Computed values

HSE12 gives ordered In0.5Al0.5Te (Pnma, #62) a calculated smallest direct gap of 0.460 eV.
HISS predicts that AlGa6Sb7 (I-4m2, #119) has a calculated smallest direct gap of 1.200 eV.
When unstrained In2O3 (Ia-3) is measured, the band gap is 2.7 eV. DD-r2SCANH gives indium oxide (R-3, #148) (+0.75% shear deformation between [11-20] and [1-100]) a calculated smallest direct gap of 3.709 eV.
HSE predicts that Li5O5V (C2/m, #12) has a calculated smallest direct gap of 3.025 eV.
Experimentally, unstrained CdSe (sphalerite, F-43m) has a band gap of 1.7 eV (300 K, direct). GGA-PBEsol predicts that cubic cadmium selenide (F-43m, #216) (under uniaxial strain of -1.5% in the [110] direction) has a calculated smallest direct gap of 0.433 eV.
HSE gives Pb3CdS2Se2 (R3m) a calculated smallest direct gap of 0.926 eV.
HSE gives KLuTe2 (R-3m) a calculated smallest direct gap of 3.167 eV.
Measurements on KTaN2 (Pbca) find a band gap of 2.5 eV (powder, diffuse reflectance). evGW0@r2SCAN predicts that KTaN2 (I-42d) has a calculated smallest direct gap of 3.761 eV.
DD-r2SCANH gives orthorhombic lanthanum yttrium oxide (+2.4% biaxial (001) strain at constant perpendicular cell length) a calculated smallest direct gap of 7.260 eV.
r2SCAN+SOC gives Be7MgS5Se3 (P3m1, #156) a calculated smallest direct gap of 3.949 eV.
M06 gives indium phosphate (Cmmm, #65) (+3.6% shear deformation between [010] and [100]) a calculated smallest direct gap of 3.641 eV.
HSE12 gives ordered InP0.8Sb0.2 (I-4m2, #119) (-3% biaxial (001) strain at constant perpendicular cell length) a calculated smallest direct gap of 1.213 eV.
r2SCANh gives ordered Mg0.2Cd0.8Te (I-4m2, #119) ((001)-plane biaxial strain: -1%) a calculated smallest direct gap of 1.970 eV, an energy relative to the unstrained cell of 0.902 meV/atom and a mean in-plane stress, positive in tension of -0.418 GPa.
HSE predicts that Cs4Au2SbAs (Amm2) has a calculated smallest direct gap of 1.638 eV, a hole mass (harmonic mean over directions) of 1.106 m_e, a shear modulus (Hill average) of 4.77 GPa, a Young's modulus (Hill average) of 12.92 GPa, a Poisson's ratio (Hill average) of 0.353 and a longitudinal speed of sound in a polycrystal of 1.911 km/s.
M08-SO gives AsIn2LiTe2 (I-4m2, #119) a calculated smallest direct gap of 2.480 eV.
GW (G0W0@PBEsol) gives N2O (Pnma) (at 2 GPa) a calculated smallest direct gap of 10.18 eV.
In the lab, Ga0.25Al0.75As (alloy, F-43m) shows a smallest direct gap of 2.42 eV (300 K, Schottky barrier photoresponse). DFT-LDA predicts that ordered Ga0.25Al0.75As (P-43m, #215) has a calculated smallest direct gap of 1.133 eV.
Experimentally, CuAlS2 (I-42d) at ambient pressure has a band gap of 3.35 eV. HSE gives copper aluminum disulfide (P-4m2, #115) (P = 9 GPa) a calculated smallest direct gap of 3.225 eV.
In experiments on InP (P63mc), the band gap is 1.42 eV (nanostructure, 300 K, photoluminescence). DD-PBE0 gives wurtzite InP (P63mc) (+1.5% shear strain between [11-20] and [0001]) a calculated smallest direct gap of 1.228 eV.
r2SCAN+D3(BJ)-ATM gives Li2O4Rb2Th (C2/m, #12) ((010)-plane biaxial strain: +2.25%) a calculated smallest direct gap of 4.193 eV.
DD-RSH-CAM gives ScGaAl2N4 (Pmm2) (-1% biaxial strain in the (001) plane) a calculated smallest direct gap of 4.525 eV.
PBE0+SOC predicts that ordered Zn0.2Hg0.8Se (I-4m2, #119) has a calculated smallest direct gap of 0.686 eV.
r2SCAN0 predicts that InAl3P2Sb2 (R3m) (+1% biaxial strain in the (0001) plane) has a calculated smallest direct gap of 2.044 eV.
BLYP predicts that BaMgO8Si2Zn2 (P-3, #147) has a calculated smallest direct gap of 3.480 eV.